When NbV2C2 in No. 166 is calculated with OFR2, the formation energy is -0.61 eV per atom.
When orthorhombic ZnSiN2 in No. 33 (biaxial ε∥ = -0.5%, (001) plane) is calculated with r2SCAN+D3(BJ) (remark: without LO-TO splitting), the highest zone-center phonon is 961 cm⁻¹.
When Be2Zn3CdSe2Te4 in No. 5 (+2% uniaxial strain parallel to [100]) is calculated with optB88-vdW+U, the computed smallest direct gap is 1.286 eV.
We ran LAK on Pd3Pt3GeSi2 in P-6 and found that its volume is 15.3 Å³ per atom.
When Ag2HgSnS3Se in No. 8 (-2% uniaxial strain parallel to [010]) is calculated with DFT (r2SCAN) (remark: without LO-TO splitting), the highest zone-center phonon is 334 cm⁻¹.
We ran WC on MoP2 in No. 12 (biaxial ε∥ = +3%, (001) plane) and found that its density of states within about 0.2 eV of the Fermi level is 0.314 states/eV per atom, its energy relative to the unstrained cell is 27.69 meV/atom and its mean in-plane stress, positive in tension is 9.300 GPa.
When HfPtPdAu in No. 119 is calculated with BEEF-vdW, the density of states within about 0.2 eV of the Fermi level is 0.315 states/eV per atom, the mean Fermi velocity is 6.218 10⁵ m/s, the shear modulus (Hill average) is 71.18 GPa, the Young's modulus (Hill average) is 187.9 GPa, the elastic constant C11 is 228.2 GPa and the elastic constant C12 is 147.2 GPa.
We ran DFT (PBEsol) on AlPOSe3 in P1 (remark: doubtful) and found that its hole mass (harmonic mean over directions) is 1.072 m_e.
We ran AM05 on HfIn in P4/nmm and found that its volume is 22.0 Å³ per atom.
We ran DFT (PBEsol) on LaCuGe3 in No. 107 and found that its volume is 19.2 Å³ per atom.
As measured, FeSi (cubic B20, P213) has a band gap of 0.07 eV (single crystal, infrared reflectivity). We ran SCAN+rVV10 on FeSi in R-3m and found that its computed band gap is 0.00 eV.
When PdAg2Br6 in No. 162 is calculated with hybrid DFT (HSE06), the computed smallest direct gap is 0.951 eV.
When Na2PdPtP2S8 in No. 69 is calculated with DFT (r2SCAN), the formation energy is -0.69 eV per atom.
We ran rSCAN on Ga2S5 in No. 87 (remark: doubtful) and found that its hole mass (harmonic mean over directions) is 0.849 m_e.
We ran DFT-LDA on LaAg2Ga2 in No. 139 (remark: without LO-TO splitting) and found that its highest zone-center phonon is 235 cm⁻¹.
When MgPt2In in No. 123 is calculated with DFT (PBEsol), the lowest optical phonon at the zone centre (negative if imaginary) is 88.37 cm⁻¹, the resistivity from phonons at 300 K (in the basal plane) is 5.020 μΩ cm, the resistivity from phonons at 300 K (along c) is 2.478 μΩ cm, the electron-phonon coupling constant λ is 0.163 and the electrons' mean free path at 300 K is 35.66 nm.
When NbF4 in No. 139 is calculated with r2SCAN+D3(BJ), the density of states within about 0.4 eV of the Fermi level is 0.500 states/eV per atom.
We ran DFT (PBEsol) on Ni8Ga in No. 139 and found that its volume is 10.6 Å³ per atom.
When Na2ClI in I-42d is calculated with HSE06+BSE, the binding energy of the lowest direct exciton is 0.899 eV, the energy of the lowest bright exciton is 3.828 eV and the refractive index at 589 nm with excitons is 1.789.
We ran hybrid DFT (HSE06) on ordered Sr0.75Ba0.25S in No. 123 and found that its density is 3.785 g/cm³, its mean distance to the nearest neighbour is 3.016 Å, its lattice constant a is 4.347 Å, its lattice constant c is 12.27 Å and its mean distance from the Ba site to its 6 nearest neighbours is 3.099 Å.
When YAgSn2S4 in No. 10 (+2% uniaxial strain parallel to [001]) is calculated with DFT (r2SCAN), the lowest optical phonon at the zone centre (negative if imaginary) is -57.71 cm⁻¹.
When SrPdO3 in P6322 is calculated with hybrid DFT (HSE06), the computed smallest direct gap is 3.602 eV and the hole mass (harmonic mean over directions) is 2.666 m_e.
We ran PBEsol+DMFT on NiSn in Cmcm and found that its computed band gap is 0.00 eV.
We ran DFT (PBEsol) on PbGeSTe in No. 8 (remark: without LO-TO splitting) and found that its highest zone-center phonon is 233 cm⁻¹.
When Ag3AsS4 (Pmn21) is measured, the volume is 22.33 Å³/atom (diffraction). When Ag3AsS4 in No. 121 is calculated with hybrid DFT (HSE06), the volume is 23.1 Å³ per atom.
We ran PET-OMat-S (machine-learned potential) on TiNiP in P-6m2 and found that its bulk modulus is 170 GPa.
When Sn3SeS5 in R3 is calculated with r2SCAN+D3(BJ) (remark: without LO-TO splitting), the highest zone-center phonon is 336 cm⁻¹.
We ran DFT (PBEsol) on Rb2H2SSe in No. 6 and found that its electron effective mass is 0.35 electron masses.
When CdZn7S4Se4 in No. 156 is calculated with Stillinger-Weber (force field), the bulk modulus is 78 GPa.
We ran BLYP on ScPtCu in Cmcm (remark: doubtful: it includes the strain energy of another functional's geometry) and found that its formation energy is -0.90 eV per atom.
We ran DFT (PBEsol) on VPd3 in No. 221 (+1.5% uniaxial strain parallel to [111]) (remark: not the ground state) and found that its lowest optical phonon at the zone centre (negative if imaginary) is 134.5 cm⁻¹.
When V2S3 in No. 167 (under 6 GPa) is calculated with PET-MAD-S 1.6 (machine-learned potential), the volume is 14.9 Å³ per atom.